Formula & Space group & Case & Method & Remark & Valence band maximum below the vacuum level [eV] & experiment \\
\hline
TiO2(B) & C2/m & (110) surface, 7.1 Å film & PBEsol & - & 7.37 & TiO2 (P42/mnm): ionisation energy 8.2 eV ((110) face) \\
BiSbTe3 & P21/m & sheet, 2 layers & PBE+D3(BJ) & - & 4.81 & - \\
Cd2SSe & R3m & (11-20) surface, 4.3 Å film & PBE & - & 5.87 & - \\
SnGeO$_4$ (010) surface & #65 & film 6.6 angstroms in thickness & RPBE & - & 7.53 & - \\
InGaS$_2$ & #186 & two-dimensional crystal, 1-layer & optB88-vdW & doubtful & 6.44 & - \\
SnGeS$_2$ & #11 & two-dimensional crystal, 2-layer slab & HSE06@PBE & - & 4.92 & - \\
calcium magnesium silicide (CaMgSi) & - & (010)-cut slab, roughly 9 angstroms thick & HSE06 & - & 3.46 & - \\
cadmium chloride (CdCl$_2$) & #166 & two-dimensional crystal, 1-layer & HSE06@PBE & - & 8.95 & - \\
lautite (CuAsS) & - & (100) slab, film 11.3 angstroms in thickness & PBE & - & 4.32 & - \\
CuPt-ordered Ga$_2$PAs (11$\bar{2}$0) surface & - & film 7.8 angstroms in thickness & r2SCAN & - & 5.40 & - \\
CsTlClI & P4mm & (110) surface, 6.8 Å film & HSE06@PBE & - & 5.32 & - \\
zirconium germanate (ZrGeO$_4$) & #65 & (010) slab, film 10.1 angstroms in thickness & HSE06@PBE & - & 8.23 & - \\
Ga3PSb2 & I-4m2 & (100) surface, 4.2 Å film & r2SCAN+D3(BJ) & - & 4.95 & - \\
SiGe$_2$N$_4$ (010) surface & #11 & film 4.5 angstroms in thickness & WC & - & 5.94 & - \\
Tl$_2$TiF$_6$ (11$\bar{2}$0) surface & #164 & film 5.9 angstroms in thickness & PBEsol & - & 7.53 & - \\
Al$_4$GeO$_8$ (001) surface & #12 & film 7.6 angstroms in thickness & HSE06@PBE & - & 7.88 & - \\